1. CsScW2O8 (space group P-3m1): r²SCAN (remark: without LO-TO splitting) highest zone-center phonon 1017 cm⁻¹
2. SrPdNi4 (space group P-6m2): GGA-PBEsol (remark: without LO-TO splitting) highest zone-center phonon 274 cm⁻¹
3. Cu2Ga2Se3Te (space group C2), +3.6% shear strain between [100] and [010]: HSE (remark: without LO-TO splitting) highest zone-center phonon 245 cm⁻¹
4. MgHg3S2Te2 (space group R3m), -1% biaxial strain in the (0001) plane: r²SCAN (remark: without LO-TO splitting) highest zone-center phonon 281 cm⁻¹
5. barium strontium zinc fluoride (BaSrZnF6) (space group Imm2): GGA-PBEsol (remark: without LO-TO splitting) highest zone-center phonon 383 cm⁻¹
6. lanthanum iron germanide (LaFe2Ge2) (space group I4/mmm): HSE (remark: without LO-TO splitting) highest zone-center phonon 337 cm⁻¹
7. FeP4 (space group C2221): SevenNet-0 (machine-learned potential) (remark: without LO-TO splitting) highest zone-center phonon 389 cm⁻¹
8. Ta-Ir-Cu compound TaIr2Cu (space group P4/mmm): GGA-PBEsol (remark: without LO-TO splitting) highest zone-center phonon 207 cm⁻¹
9. Ra2ScBiO6 (space group Fm-3m): r²SCAN (remark: without LO-TO splitting) highest zone-center phonon 670 cm⁻¹
10. scandium sulfide (Sc2S) (space group P-3m1), +1.2% uniaxial strain along [1-100]: PET-MAD-S 1.6 (machine-learned potential) (remark: without LO-TO splitting) highest zone-center phonon 320 cm⁻¹
11. sodium lanthanum ruthenium oxide (NaLa2RuO6) (space group C2/m): HSEsol (remark: not the ground state; without LO-TO splitting) highest zone-center phonon 739 cm⁻¹
12. Ti3PtZn2 (space group P4mm): PET-OMat-S (machine-learned potential) (remark: without LO-TO splitting) highest zone-center phonon 267 cm⁻¹
13. TiNbGeC (space group P-3m1): PET-OMat-S (machine-learned potential) (remark: without LO-TO splitting) highest zone-center phonon 625 cm⁻¹
14. P (space group R-3m), at 2 GPa: rVV10 (remark: without LO-TO splitting) highest zone-center phonon 578 cm⁻¹; vs measured: P (orthorhombic A17 black phosphorus, Cmce) at ambient pressure: highest zone-centre phonon 467 cm⁻¹ (Raman)
15. GeS2 (space group Fdd2), +0.8% uniaxial strain along [010]: r²SCAN (remark: without LO-TO splitting) highest zone-center phonon 433 cm⁻¹
16. GeC (space group P42/mnm): GGA-PBEsol (remark: without LO-TO splitting) highest zone-center phonon 810 cm⁻¹
17. Sr-Ca-Au-Ga compound SrCaAu2Ga2 (space group P-3m1): GGA-PBEsol (remark: without LO-TO splitting) highest zone-center phonon 207 cm⁻¹
18. Pd-Cu compound Pd3Cu (space group I4/mmm): PET-MAD-S 1.6 (machine-learned potential) (remark: without LO-TO splitting) highest zone-center phonon 227 cm⁻¹
19. In4BiSb2Se (space group I-42m), +2% biaxial strain in the (100) plane: GGA-PBEsol (remark: without LO-TO splitting) highest zone-center phonon 164 cm⁻¹
20. Zr2SSeTe2 (space group P3m1): r2SCAN+D3(BJ) (remark: without LO-TO splitting) highest zone-center phonon 312 cm⁻¹
21. Ag2HgGeSSe3 (space group Cm), -0.5% biaxial strain in the (001) plane: GGA-PBEsol (remark: without LO-TO splitting) highest zone-center phonon 341 cm⁻¹
22. Hf2PtSe6 (space group P-3m1): r2SCAN+D3(BJ) (remark: without LO-TO splitting) highest zone-center phonon 235 cm⁻¹
23. Ta-Nb-Au compound TaNb6Au (space group Pm-3): HSE (remark: without LO-TO splitting) highest zone-center phonon 251 cm⁻¹
24. Sc-Mg-Zn-Sn compound Sc4MgZn3Sn4 (space group Imm2): r²SCAN (remark: without LO-TO splitting) highest zone-center phonon 319 cm⁻¹